DFT (LDA) run on rock-salt silver monochloride in Fm3̄m, no. 225 finished: volume = 19.2 Å^3/atom; vs measured: volume = 21.33 Å³/atom (diffraction)
DFT (PBE) run on tetragonal CrFeB₂ in I4₁md, no. 109, under uniaxial strain of -1% in the [110] direction finished: average lateral strain = 0.193 %
DFT (LDA) run on tetragonal Li₂NbSe₂ in P4̄m2, no. 115 finished: volume = 19.6 Å^3/atom
optB88-vdW run on tetragonal Ba₂HfO₄ in I4/mmm, no. 139 finished: bulk modulus = 114 GPa
SevenNet-0 (machine-learned potential) run on cooperite (platinous sulfide), -1% (001) biaxial strain finished: strain energy per atom = 1.269 meV/atom, average in-plane stress (tensile positive) = -1.085 GPa
DFT (LDA) run on Ge2PBr, sheet, +2% biaxial strain in its plane (remark: without LO-TO splitting) finished: maximum zone-center phonon frequency (no LO-TO splitting) = 375 cm^-1
rev-vdW-DF2 run on B2 ScAg in Pm-3m finished: calculated energy gap = 0.00 eV
HSE06@PBE run on PbHgBr₄, two-dimensional structure finished: calculated lowest direct bandgap = 3.362 eV
vdW-DF-C09 run on cubic MnRh₂Ti in Fm3̄m, no. 225 finished: total magnetic moment per atom = 1.19 μ_B/atom
PET-OMat-S (machine-learned potential) run on tetragonal Co₃Cu₃Cd₂N₂ in P4̄m2, no. 115, +2.4% (001) biaxial strain finished: strain energy per atom = 9.409 meV/atom, average in-plane stress (tensile positive) = 5.099 GPa
HSE06@PBE run on tetragonal Cs₂LiBiCl₆ in P4/mmm, no. 123 finished: calculated lowest direct bandgap = 2.359 eV
DFT (r2SCAN) run on monoclinic In₃GaP₂As₂ in Cm, no. 8, under uniaxial strain of +0.5% in the [010] direction finished: volume = 25.7 Å^3/atom